First-principles data

1. zinc metasilicate [R3c]: r2SCAN+D3(BJ)-ATM mh* (harmonic average over directions) 1.982 m_e
2. InBiO4 [Cmmm], +1.5% biaxial strain in the (001) plane: SevenNet-l3i5 (machine-learned potential) lowest ω_opt(Γ) (< 0 if imaginary) 93.62 1/cm
3. Zn4Hf3SnO12 [P-1]: r²SCAN average distance between Sn and its 6 nearest neighbours 2.070 Å
4. Mg3ZnSi2 [Pn-3m]: LDA volume 20 Å^3/atom
5. GdSc4 [I4/mmm]: MACE-MPA-0 (machine-learned potential) (remark: not the ground state) lowest ω_opt(Γ) (< 0 if imaginary) 74.01 1/cm
6. ScHfIrAg [F-43m]: GGA-PBEsol bulk modulus K 156 GPa
7. BaS2 [Immm]: PBE0-1/3 calculated minimum direct band gap 3.879 eV
8. MgLaSn [P6_3/mmc]: GGA-PBEsol second-order elastic constant C33 64.68 GPa, second-order elastic constant C44 49.66 GPa, direction-averaged ωp 2.818 eV, intraband plasma frequency ωp (E ∥ ab) 2.492 eV, intraband plasma energy for polarisation parallel to the c axis 3.376 eV, direction-averaged ρλ 21.49 10⁻¹⁶ Ω m²
9. Ba6SrCa2Zn3 [Cmm2], +3% (001) biaxial strain: GGA-PBEsol lowest ω_opt(Γ) (< 0 if imaginary) 36.92 1/cm
10. zircon-type lanthanum vanadate: HSE calculated electronic band gap 4.5 eV [measured: LaVO4 (monoclinic monazite, P21/c): band gap 3.4 eV (powder, 300 K, diffuse reflectance)]
11. HgZn3TeS3 [Cm]: PET-OMAD-S (machine-learned potential) Voigt–Reuss–Hill shear modulus 24.83 GPa, modulus of elasticity (Hill average) 65.79 GPa, highest Γ-point phonon frequency of the simulation cell 308.3 1/cm, excess enthalpy over a mechanical mixture of Cm HgZn3S4 and Cm HgZn3Te4 29.03 meV per atom, Poisson's ratio (Voigt–Reuss–Hill average) 0.325, polycrystalline longitudinal elastic wave velocity vl 4.108 km s⁻¹
12. BaSrScNbO6 [Cm], +1% biaxial strain in the (001) plane, other dimensions held: PET-MAD-S 1.6 (machine-learned potential) E(ε) − E(0) 2.846 meV per atom, mean in-plane stress (negative in compression) 3.321 GPa
13. Cd3HgSe4 [R3m]: GGA-PBEsol volume 28 Å^3/atom
14. AlSe [Immm]: r2SCAN+rVV10 DOS near EF (about ±0.4 eV) 0.385 states/eV per atom
15. CoPt8 [I4/mmm], P = 15 GPa: GGA-PBEsol (remark: without LO-TO splitting) highest-frequency Γ mode without LO–TO splitting 210 1/cm
16. WVN [C2/m]: SevenNet-0 (machine-learned potential) (remark: without LO-TO splitting) highest-frequency Γ mode without LO–TO splitting 641 1/cm